{"compound": "MoSSe", "space_group": "P-6m2, #187", "system": "-1.5% strain applied along the [11-20] axis", "method": "LDA", "volume [Å3/atom]": 18.1}
{"compound": "HfNbTi₂O₈", "space_group": "P422, #89", "system": "biaxially strained by -1.6% in the (100) plane", "method": "PBEsol", "remark": "doubtful: the cells may differ in a second way, such as a distortion that only some of them made, so their differences needn't come from the stated change", "volume [Å3/atom]": 9.9}
{"compound": "Ti₂Nb₂MoN₅", "space_group": "Cm, #8", "system": "biaxially strained by +3.6% in the (001) plane", "method": "PET-OMAD-S (machine-learned potential)", "volume [Å3/atom]": 10.3}
{"compound": "InBAs₂", "space_group": "R3m, #160", "method": "PBE", "volume [Å3/atom]": 21.3}
{"compound": "Al₂NP", "space_group": "R3m, #160", "method": "AM05", "volume [Å3/atom]": 15.0}
{"compound": "TiCoGe", "space_group": "P-62m, #189", "system": "biaxially strained by -1.5% in the (0001) plane", "method": "PBE", "volume [Å3/atom]": 13.6}
{"compound": "Nb₄Pd₃P₈", "space_group": "P-4m2, #115", "system": "at 9 GPa", "method": "SevenNet-0 (machine-learned potential)", "volume [Å3/atom]": 14.8}
{"compound": "BaAuTeF", "space_group": "P4/nmm, #129", "method": "PBE+D3(BJ)", "volume [Å3/atom]": 24.0}
{"compound": "vacancy-ordered double perovskite cesium platinum iodide", "method": "PBEsol", "volume [Å3/atom]": 39.9, "measured": "volume 38.59 Å³/atom (diffraction)"}
{"compound": "α-RhBi₂", "system": "biaxially strained by +1.5% in the (001) plane", "method": "PBEsol", "volume [Å3/atom]": 24.6, "measured": "unstrained RhBi2 (P21/c): volume 24.14 Å³/atom (diffraction)"}
{"compound": "Pt₅TlSi", "space_group": "P4/mmm, #123", "system": "biaxially strained by +0.75% in the (001) plane", "method": "PBEsol", "volume [Å3/atom]": 16.1}
{"compound": "CdIn₂SnSb₄", "space_group": "Cm, #8", "system": "biaxially strained by +0.75% in the (001) plane", "method": "PET-OMAD-S (machine-learned potential)", "volume [Å3/atom]": 34.7}
{"compound": "RuCo", "space_group": "R-3m, #166", "method": "r2SCAN", "remark": "not the ground state; doubtful", "volume [Å3/atom]": 12.7}
{"compound": "NdTiO2S", "space_group": "P4/mmm", "method": "PBE", "volume [Å3/atom]": 15.2}
{"compound": "Fe₃Au₃O₈", "space_group": "R32, #155", "system": "biaxially strained by -3% in the (0001) plane", "method": "PBE", "volume [Å3/atom]": 12.1}
{"compound": "Rb₂GeS₃", "space_group": "C2/m, #12", "system": "biaxially strained by +3% in the (001) plane", "method": "PET-OMat-S (machine-learned potential)", "volume [Å3/atom]": 33.8, "measured": "unstrained Rb2GeS3 (C2/m): volume 30.40 Å³/atom (296 K, diffraction)"}
{"compound": "AgInTe2", "space_group": "R3m", "system": "-2.4% biaxial strain in the (11-20) plane", "method": "PET-OMAD-S (machine-learned potential)", "volume [Å3/atom]": 26.0, "measured": "unstrained AgInTe2 (I-42d): volume 33.02 Å³/atom (diffraction)"}
{"compound": "HgZnSnS4", "space_group": "I-4", "method": "PET-OMat-S (machine-learned potential)", "volume [Å3/atom]": 25.5}
{"compound": "Cd₄Zn₃Se₇", "space_group": "Imm2, #44", "method": "PET-OMAD-S+D3(BJ) (machine-learned potential)", "volume [Å3/atom]": 24.7}
{"compound": "Ga₂NP", "space_group": "P-6m2, #187", "method": "vdW-DF2", "remark": "doubtful: it relaxed to a cell whose proportions differ from the given one's by over 8%", "volume [Å3/atom]": 22.1}
{"compound": "Pb₂Zr₂N₃F₃", "space_group": "Pmmm, #47", "method": "SevenNet-l3i5 (machine-learned potential)", "volume [Å3/atom]": 15.3}
{"compound": "Zn₃GeO₄", "space_group": "R3m, #160", "method": "r²SCAN+rVV10", "volume [Å3/atom]": 12.1}
{"compound": "Sn₄S₇Se", "space_group": "P3m1, #156", "system": "+1.5% strain applied along the [0001] axis", "method": "PBE+D3(BJ)", "volume [Å3/atom]": 23.2}
{"compound": "Rh", "space_group": "Fm-3m", "method": "r2SCAN", "volume [Å3/atom]": 13.7, "measured": "volume 13.75 Å³/atom (diffraction)"}
{"compound": "Pb₃S₂Te", "space_group": "Cmmm, #65", "method": "r²SCAN+rVV10", "volume [Å3/atom]": 29.1}
{"compound": "cubic perovskite AlBiO₃", "method": "r2SCAN", "volume [Å3/atom]": 10.6}
{"compound": "Ru₄Ir₃", "space_group": "P3m1, #156", "system": "at 12 GPa", "method": "PET-OMAD-S (machine-learned potential)", "volume [Å3/atom]": 13.2}
{"compound": "PO₂", "space_group": "Fm-3m, #225", "method": "PBE", "volume [Å3/atom]": 9.1}
{"compound": "Al3B5As8", "space_group": "Pm", "method": "r²SCAN+rVV10", "volume [Å3/atom]": 16.9}
{"compound": "HfTi₃O₈", "space_group": "Cm, #8", "system": "biaxially strained by +3.6% in the (001) plane", "method": "MACE-MPA-0 (machine-learned potential)", "volume [Å3/atom]": 13.5}
{"compound": "ilmenite-type zinc metasilicate", "system": "-0.75% strain applied along the [1-100] axis", "method": "MACE-MPA-0 (machine-learned potential)", "volume [Å3/atom]": 9.3, "measured": "unstrained ZnSiO3 (C2/c): volume 11.05 Å³/atom (diffraction)"}
{"compound": "zinc-blende BeSe", "space_group": "F-43m", "method": "PBEsol", "volume [Å3/atom]": 16.9}